DFT results

triclinic AlIn5P5As in P1, No. 1 | PET-OMAD-S (machine-learned potential) | Voigt–Reuss–Hill shear modulus 30.31 GPa | Hill Young's modulus E_H 78.66 GPa | frequency of the highest optical mode at Γ in the computed cell 399.1 1/cm | mixing enthalpy with respect to R3 In6P5As and R3 Al6P5As 3.935 meV/atom | Hill-averaged Poisson ratio 0.298 | empirical Vickers hardness estimate 4.576 GPa
2H-MoTe2 in P63/mmc, No. 194, 2D slab, 2-layer slab | rev-vdW-DF2 (remark: doubtful) | electron effective mass 0.59 mₑ
rhombohedral Au4Ag in R-3m, No. 166 | GGA-PBEsol | V/N 16.9 A^3/atom
tetragonal WGe2 in I4/mmm, No. 139, (001) surface, 12.3 Å thick layer | r²SCAN | D(E) averaged from about 0.2 eV below to about 0.2 eV above E_F 0.594 states/eV per atom
orthorhombic ordered Hf0.5Ti0.5Ge in Amm2, No. 38, (010) surface, 7.7 Å thick layer | GGA-PBE | D(E) averaged from about 0.2 eV below to about 0.2 eV above E_F 0.786 states/eV per atom
tetragonal HfZrTiSiO8 in I-4m2, No. 119 | GGA-PBEsol (remark: doubtful: it includes the strain energy of another functional's geometry) | ΔH_f -3.20 eV/atom
galena (PbS) in Fm-3m, No. 225, (001) surface, 11.8 Å thick layer | GGA-PBE | surface energy per unit area 0.15 J/m2
PbICl, 2D slab | HSEsol | calculated E_gap 3.48 eV
triclinic Cs2SiSe4 in P-1, No. 2, substitutional gallium on the silicon site (Ga_Si), substituted fraction x = 1/4 | MS2 (remark: doubtful: it includes the strain energy of another functional's geometry) | substitutional energy 1.11 eV
wurtzite MgTe in P63mc, No. 186, (11-20) surface, 11.4 Å thick layer | r²SCAN (remark: doubtful: it includes the strain energy of another functional's geometry) | surface energy per unit area 0.36 J/m2
monoclinic ScInSi2O7 in C2, No. 5, neutral vacancy on the silicon sublattice (V_Si), 33-atom host supercell, chemical potentials taken from the elemental phases | r²SCAN+rVV10 (remark: doubtful: it includes the strain energy of another functional's geometry) | E_form 15.77 eV
ilmenite-type LiNbO3 in R-3, Zr substituting for Nb, 1 in 8 | GGA-PBE | calculated widest band gap in the vicinity of the Fermi level 3.829 eV | calculated gap between the highest occupied and lowest unoccupied levels 0.000 eV [experiment: undoped LiNbO3 (R3c): optical gap = 3.85 eV (optical absorption)]
ordered PtSe0.75S0.75Te0.5, 2D slab | HSEsol | calculated E_gap 0.41 eV
trigonal Te in P3121, (0001) surface, 9.9 Å film | PBE+D3(BJ) (remark: doubtful: it includes the strain energy of another functional's geometry) | surface energy per unit area 0.61 J/m2
beta-Ge3N4 in P63/m, No. 176, (0001) surface, 4.6 Å thick layer | GGA-PBEsol | mean nearest-neighbour distance 1.804 Å | geometric slab thickness excluding atomic radii 3.876 Å | shortest interatomic distance 1.750 Å
monoclinic InCu3O2 in P2, No. 3 | MACE-MPA-0+D3(BJ) (machine-learned potential) | frequency of the lowest Γ-point optical mode (negative values denote imaginary frequencies) 20.51 1/cm